Simulation summary

Formula	Symmetry	Case	experimental value	Theory	Remark	Result
Ba2HfPbO6	P4/mmm	+4.5% strain along the [100] axis, no transverse cell relaxation	-	SevenNet-l3i5 (machine-learned potential)	-	strain energy 21.12 meV atom⁻¹; tension-positive uniaxial stress 8.944 GPa
BaAlGeH	P3m1	-	-	DFT (PBEsol)	-	E_f -0.6 eV/atom
BaSrNiWO6	F-43m	-	-	PBEsol+U	-	magnetic moment per atom 0.2 μ_B/atom
LiIn5Te8	C2	-	-	DFT (PBEsol)	doubtful	mean Li-site bond distance (CN = 4) 2.728 angstrom
WC-type MoN	P-6m2	-	-	PET-OMat-S (machine-learned potential)	doubtful: it includes the strain energy of another functional's geometry	E − E(NiAs-type) 81.46 meV atom⁻¹
Hf2CoPt3Si4	C222	-	-	DFT-LDA	doubtful: the smearing may have much effect on the result	magnetic moment per atom 0.0 μ_B/atom
LiNbO3	Amm2	-	LiNbO3 (R3c): volume = 10.62 Å³/atom (293 K, diffraction)	MACE-MPA-0 (machine-learned potential)	-	volume per atom 13 Å³/atom
SrAl2Si2	P-3m1	-1% [0001] uniaxial strain	-	CHGNet 0.3.0 (machine-learned potential)	-	strain energy 0.002 meV atom⁻¹; tension-positive uniaxial stress -0.013 GPa